Computed values

We ran HSEsol on K2Pd3Te4 (Fmmm) and found that its calculated smallest direct gap is 1.098 eV.
We ran HSE06 on the (11-20) surface plane of Ta<sub>2</sub>RuNiSi<sub>2</sub> (R3m, rhombohedral) (4.1 Å thick film) and found that its calculated smallest direct gap is 0.237 eV.
When the (010) surface plane of Sr<sub>2</sub>PbSnO<sub>6</sub> (P2<sub>1</sub>/c, monoclinic) (8.8 Å thick film) is calculated with HSE06, the calculated smallest direct gap is 2.228 eV.
When Cd3S2Te (Fdd2) is calculated with HSE06, the calculated smallest direct gap is 1.627 eV.
When the (001) surface plane of Ca<sub>2</sub>BiF (P4/nmm, tetragonal) (8.8 Å thick film) is calculated with HSE06, the calculated smallest direct gap is 1.495 eV.
We ran r²SCAN+D3(BJ) on Cd4ZnSSe4 (R3m) and found that its calculated smallest direct gap is 1.088 eV.
When a sheet of Ca2PbI6 (P-31m) (3 layers) is calculated with vdW-DF3-opt1, the calculated smallest direct gap is 3.313 eV.
We ran r2SCAN on the (101) surface plane of La<sub>2</sub>Zr<sub>2</sub>O<sub>5</sub>Te<sub>2</sub> (I4/mmm, tetragonal) (12.2 Å thick film) and found that its calculated smallest direct gap is 1.456 eV.
We ran rVV10 on a sheet of GaTe (R-3m) (1 layer) and found that its calculated smallest direct gap is 1.388 eV. Experimentally, GaTe (P63/mmc) has a smallest direct gap of 1.45 eV (film, optical transmission).
We ran HISS on the (010) surface plane of ordered GaP<sub>0.2</sub>As<sub>0.4</sub>Sb<sub>0.4</sub> (Cm, monoclinic) (4.1 Å thick film) and found that its calculated smallest direct gap is 2.344 eV.
We ran HSE06 on α-cristobalite BeF<sub>2</sub> (P4<sub>1</sub>2<sub>1</sub>2, tetragonal) and found that its calculated smallest direct gap is 10.32 eV.
We ran HSE06 on the (11-20) surface plane of Li<sub>2</sub>Ba<sub>2</sub>SbBi (P-6m2, hexagonal) (12.3 Å thick film) and found that its calculated smallest direct gap is 0.972 eV.
When CsRbOsO<sub>4</sub> (I-4, tetragonal) is calculated with HSE06, the calculated smallest direct gap is 2.821 eV.
We ran HISS on a sheet of W3Mo2S6Se4 (Cm) (1 layer) and found that its calculated smallest direct gap is 2.166 eV and its hole mass (harmonic mean over directions) is 0.396 m_e.
When the (100) surface of AgCuIn2S4 (I-42m) (14.1 Å film) is calculated with r2SCAN, the calculated smallest direct gap is 0.609 eV.
We ran r2SCAN on the (110) surface of Rb2SiF6 (Fm-3m) (8.9 Å film) and found that its calculated smallest direct gap is 7.635 eV.
When Nb<sub>2</sub>Sn<sub>3</sub>S<sub>6</sub>Se<sub>4</sub> (Cm, monoclinic) is calculated with HSE06+D3(BJ), the calculated smallest direct gap is 0.611 eV.
We ran HISS on the (010) surface of K2CuNbSe4 (Fddd) (6.7 Å film) and found that its calculated smallest direct gap is 2.970 eV.
When ZnTiN<sub>2</sub> (Pna2<sub>1</sub>, orthorhombic) is calculated with LDA, the calculated smallest direct gap is 2.739 eV.
We ran HSE06 on the (11-20) surface plane of ordered Cs<sub>0.5</sub>Rb<sub>0.5</sub>LaO<sub>2</sub> (P-6m2, hexagonal) (9.3 Å thick film) and found that its calculated smallest direct gap is 2.494 eV.
We ran HSE06 on AgGaTe2 (P21/c) and found that its calculated smallest direct gap is 1.303 eV. As measured, AgGaTe2 (I-42d) has a band gap of 1.32 eV.
We ran sX-LDA on the (10-10) surface of KBiS2 (P-3m1) (7.0 Å film) and found that its calculated smallest direct gap is 2.279 eV. Experiment gives bulk KBiS2 (alloy, Fm-3m) a band gap of 1.23 eV (diffuse reflectance).
When the (100) surface plane of LaAuO<sub>3</sub> (P2<sub>1</sub>/m, monoclinic) (7.6 Å thick film) is calculated with r2SCAN, the calculated smallest direct gap is 1.998 eV.
We ran HSE03 on the (100) surface of BaSe2S (P-421m) (14.1 Å film) and found that its calculated smallest direct gap is 1.771 eV.
We ran r2SCAN on the (010) surface plane of Rb<sub>2</sub>CdSbH (P2<sub>1</sub>/m, monoclinic) (9.4 Å thick film) and found that its calculated smallest direct gap is 1.431 eV.
When Co<sub>2</sub>MoSi<sub>3</sub> (R3m, rhombohedral) is calculated with PBEsol, the calculated smallest direct gap is 0.972 eV.
We ran HSE06 on Ga<sub>4</sub>BAs<sub>3</sub>Sb<sub>2</sub> (R3m, rhombohedral) and found that its calculated smallest direct gap is 0.424 eV and its hole mass (harmonic mean over directions) is 0.161 m_e.
When the (010) surface plane of PbGe<sub>2</sub>F<sub>6</sub> (C2/m, monoclinic) (6.9 Å thick film) is calculated with r2SCAN (remark: doubtful: the cells may differ in a second way, such as a distortion that only some of them made, so their differences needn't come from the stated change), the calculated smallest direct gap is 4.942 eV.
We ran HSE12 on a (11-20) film of Rb2YScS4 (about 8 Å thick) and found that its calculated smallest direct gap is 3.651 eV.
When MgCd2Se3 (C2/m) is calculated with mTASK, the calculated smallest direct gap is 1.316 eV.
We ran HSE06 on SrScCuSSe<sub>2</sub> (Cmcm, orthorhombic) and found that its calculated smallest direct gap is 2.017 eV.
When the (110) surface plane of Cu<sub>2</sub>SiS<sub>3</sub> (Cmc2<sub>1</sub>, orthorhombic) (16.3 Å thick film) is calculated with HISS, the calculated smallest direct gap is 3.406 eV. Measurements on bulk Cu2SiS3 (Cc) find a band gap of 2.56 eV (powder).